Simulation summary

compound; space group; system; functional; remark; result; measured
HfTi2Ga2; P4/mbm; (100) surface, 7.2 Å film; rev-vdW-DF2; -; work function Φ 4.2 eV; -
In2Ga5Sb7; I-4m2; -; r²SCAN; -; "cell parameter a 4.422 Å; c-axis lattice parameter 43.82 Å"; -
TiTaW6; P4/mmm; bismuth replacing tantalum, 1 in 4; r²SCAN; -; electronic DOS in a window of about ±0.4 eV centered on the Fermi energy 0.580 states/eV per atom; -
Ta2Pd; P4/nmm; (001) surface, 9.3 Å film; r²SCAN; -; γ_surf 3.5 J m-2; -
scheelite-type YVO4; I41/a; Co substituting for V, 1 in 4; DFT-LDA; -; "total spin magnetic moment of the cell 4 Bohr magnetons; largest atomic spin magnetic moment 2.224 Bohr magnetons"; -
Cs2PtF4BrCl; I4mm; -; PET-MAD-S 1.6+D3(BJ) (machine-learned potential); -; volume per atom 23 Å3/atom; -
SrVNiAs2; I-4m2; Zn substituting for Ni, 1 in 5; r²SCAN; -; substitution energy 0.4 eV; -
AgAlO2; -; (100) film, about 11 Å thick, with Na for the outermost Ag; HSE12+SOC; -; computed minimum direct band gap 2.676 eV; -
Ba2OTe; P4/nmm; antimony replacing tellurium, 12.5% Sb; DD-RSH-CAM; doubtful; computed largest E_g near the Fermi energy 1.308 eV; Ba2OTe (P4/nmm): optical gap 2.93 eV (for light polarised perpendicular to c, at an unstated temperature, by optical absorption, on a thin flake of a single crystal)
Ti10Sn7; P-31m; hafnium replacing titanium (14-fold site), 1 in 20; optB88-vdW; -; electronic DOS in a window of about ±0.4 eV centered on the Fermi energy 0.909 states/eV per atom; -
CuZnGaSe3; Cm; (0 1 0) slab, 7.9 Å film; DFT-LDA; doubtful: it includes the strain energy of another functional's geometry; γ_surf 0.5 J m-2; -
AlS (aluminum monosulfide); C2/m; -; r2SCAN+D3(BJ); doubtful; "c-axis lattice parameter 9.543 Å; β (conventional cell) 107.1 degrees"; -
Pt4Pd3; Immm; (1 0 0) slab, 6.9 Å film; BEEF-vdW; -; work function Φ 5.1 eV; -
Hg5ZnS6; P3m1; silver replacing mercury (site 2 of 5), 1 in 20; HSE; doubtful: it includes the strain energy of another functional's geometry; substitution energy 1.1 eV; -
Ba2AuIn4Ge3; P-4m2; neutral indium-on-barium antisite, 30-atom cell, from the pure elements; r2SCAN+SOC; doubtful: it includes the strain energy of another functional's geometry; defect formation enthalpy ΔH_f 2.6 eV; -
CaLaZnIn; F-43m; (1 1 0) slab, 10.7 Å film; GGA-PBEsol; doubtful; electronic DOS in a window of about ±0.2 eV centered on the Fermi energy 0.693 states/eV per atom; -
MnFe2Si; Fm-3m; Co substituting for Si, 1 in 8; GGA-PBEsol; -; "cell parameter a 5.522 Å; average distance from the dopant site to its 8 nearest neighbors 2.410 Å; per-atom volume change ΔV/V_0 0.100 %"; -
HfVO4; Pmmm; -; MACE-MPA-0 (machine-learned potential); -; K_0 205 GPa; -
WAs2 (tungsten diarsenide); C2/m; tin replacing tungsten, 16.7% Sn; GGA-PBEsol; -; electronic DOS in a window of about ±0.4 eV centered on the Fermi energy 0.447 states/eV per atom; -
cubic BaF2; Fm-3m; -; r²SCAN; -; computed minimum direct band gap 7.515 eV; smallest direct gap 11.0 eV (fluorite, single crystal, Γ15-Γ1 interband transition, above exciton peak, reflection spectra)
NiRhF6; R-3; oxygen replacing fluorine, 4.17% O; r²SCAN; doubtful: two programs disagree under PBEsol; total spin magnetic moment of the cell 11 Bohr magnetons; -
SrRh2O6; P-31m; (11-20) slab, 5.2 Å film; HSE; doubtful: this k-mesh is coarse for a metal; ionisation energy 6.7 eV; -
Ta6Mo; R-3; (10-10) slab, 10.5 Å film; HSE; -; electronic DOS in a window of about ±0.2 eV centered on the Fermi energy 0.833 states/eV per atom; -
CuGa5Te8; C2; neutral gallium-site vacancy (site 3 of 4), 42-atom cell; r²SCAN; -; "mean outward NN displacement Δr around the defect -0.136 Å; maximum host-atom displacement 0.183 Å"; -